{"compound": "MgTl₃", "space_group": "No. 194", "method": "PBE", "volume [Å³/atom]": 28.4}
{"compound": "CSiO4", "space_group": "P21", "method": "PBE", "volume [Å³/atom]": 11.0}
{"compound": "monoclinic InSe", "method": "PBE+D3(BJ)", "volume [Å³/atom]": 25.7}
{"compound": "VWN", "space_group": "P4/nmm", "method": "r2SCAN", "volume [Å³/atom]": 11.1}
{"compound": "NbNi₂Zr", "space_group": "No. 6", "method": "PET-OMat-S (machine-learned potential)", "volume [Å³/atom]": 15.7}
{"compound": "AlAsInSb", "space_group": "No. 25", "method": "PBE", "volume [Å³/atom]": 29.9}
{"compound": "cubic BH₄K", "space_group": "No. 216", "expt.": "BH4K (P42/nmc): volume 12.01 Å³/atom (diffraction)", "method": "r2SCAN", "volume [Å³/atom]": 12.1}
{"compound": "Ag₄BrCl₄Cs₂I", "space_group": "No. 6", "method": "CHGNet 0.3.0 (machine-learned potential)", "volume [Å³/atom]": 33.7}
{"compound": "AsInNi₆", "space_group": "No. 123", "system": "-0.5% biaxial strain in the (001) plane", "method": "MACE-MPA-0 (machine-learned potential)", "volume [Å³/atom]": 12.2}
{"compound": "HfO₆Pb₂Ti", "space_group": "No. 87", "method": "PET-MAD-S 1.6+D3(BJ) (machine-learned potential)", "volume [Å³/atom]": 12.9}
{"compound": "Pt2Pd3Ge2Sn3", "space_group": "P3m1", "system": "at 6 GPa", "method": "LDA", "volume [Å³/atom]": 18.5}
{"compound": "CaSnO2", "space_group": "P4mm", "method": "rev-vdW-DF2", "volume [Å³/atom]": 17.5}
{"compound": "Cd3Sn5Se8", "space_group": "Fmm2", "method": "rev-vdW-DF2", "volume [Å³/atom]": 27.3}
{"compound": "AuIn₃", "space_group": "No. 223", "method": "r2SCAN", "volume [Å³/atom]": 23.7}
{"compound": "CdSSnTe", "space_group": "No. 123", "method": "PBE", "volume [Å³/atom]": 27.2}
{"compound": "Ge₃N₈Si₃", "space_group": "No. 146", "method": "PBEsol", "volume [Å³/atom]": 10.4}